formula  symmetry  system  functional  remark  mean atomic volume [Å^3/atom]  observed
PoBiBr  P3m1  under uniaxial strain of +1% in the [112̄0] direction  rev-vdW-DF2  -  35.9  -
AuPd3  Cmmm  at 6 GPa  HSE06  doubtful: it relaxed to a cell whose proportions differ from the given one's by over 8%  15.1  -
Ni₂BC  P1̄  -  r2SCAN  -  8.4  -
O1-NiO2  P-3m1  -  HSE06+D3  -  10.1  -
MgLa₄Ag₂Zn  R3̄m  -  HSE06  -  28.9  -
Zr₂Sn₂S₅Se₃  P3m1  -  rev-vdW-DF2  -  23.8  -
C₂₂F₁₄  C2/m  pressurized to 4 GPa  HSE06+D3  -  10.7  C22F14 (C2/m) at ambient pressure: volume 12.50 Å³/atom (diffraction)
VW2Si6  Immm  at 16 GPa  PBEsol  -  12.3  -
NbP₆O₁₂  R3̄  -  r²SCAN+D3(BJ)  -  14.4  -
NbW₂Al  P4/mmm  P4/mmm configuration, 67% heteroatomic pairs  PET-OMat-S (machine-learned potential)  -  16.3  -
spinel Co₃Se₄  Fd3̄m  -  PBEsol  -  16.2  Co3Se4 (C2/m): volume 16.40 Å³/atom (diffraction)
Ni₂In  Cmcm  -  PET-OMat-S (machine-learned potential)  -  13.9  Ni2In (P63/mmc): volume 13.56 Å³/atom (diffraction)